Simulation summary

We ran PW91 on Cs4PbI6 (space group R-3c) and found that its volume is 54.4 Å³/atom.

When HfTi2VO8 (space group #115) (+3.6% biaxial strain in the (001) plane, other dimensions held) is calculated with DFT-PBEsol, the density of states within about 0.4 eV of the Fermi level is 0.298 states/eV per atom, the spin polarisation near the Fermi level is 85.67 %, the largest spin moment on one atom is 0.941 μB and the mean in-plane stress, positive in tension is 13.99 GPa.

We ran GW (G₀W₀@PBE) on beta-GaN (-0.75% biaxial strain in the (001) plane) and found that its theoretical smallest direct gap is 2.660 eV. In experiments on unstrained GaN (zincblende, F-43m), the band gap is 3.23 eV (298 K).

We ran SevenNet-l3i5+D3(BJ) (machine-learned potential) on CsCl-type RbBr (space group Pm-3m) (+1.5% uniaxial strain along [110]) (remark: without LO-TO splitting) and found that its highest zone-center phonon frequency is 79 cm-1. In the lab, RbBr (Fm-3m) shows a highest zone-centre phonon of 88 cm⁻¹ (film, far-infrared transmission).

We ran PBE+D3 on ordered SnS1.75Se0.25 (space group #160) and found that its mean electron effective mass is 0.43 m_e.

When IrCuAl2 (space group #123) is calculated with DFT-PBEsol, the bulk modulus is 188 GPa.

When TlAg2PS4 (space group I-42m) is calculated with PET-OMat-S (machine-learned potential), the lowest optical phonon at the zone centre (negative if imaginary) is 16.12 cm⁻¹.

When a 2D sheet of Sn3V2O8 (+3.6% biaxial strain in its plane) is calculated with r2SCAN+rVV10, the electron affinity is 3.54 eV.

When K2Co2B2O7 (space group #163) is calculated with PBE+U, the formation energy is -2.06 eV/atom.

When VFe3N (space group #123) (-1.5% biaxial strain in the (110) plane, other dimensions held) is calculated with DFT-PBEsol (remark: doubtful), the density of states within about 0.2 eV of the Fermi level is 0.910 states/eV per atom, the spin polarisation near the Fermi level is 4.89 %, the largest spin moment on one atom is 2.191 μB, the energy relative to the unstrained cell is 8.723 meV/atom and the mean in-plane stress, positive in tension is -9.615 GPa.

We ran DFT-r2SCAN on TiCoGe (space group #189) and found that its net magnetic moment is 0.16 μB/atom.

When ordered Mg0.75Zn0.25O (space group #12) (+1.5% biaxial strain in the (001) plane) is calculated with DFT-PBE, the volume is 9.9 Å³/atom.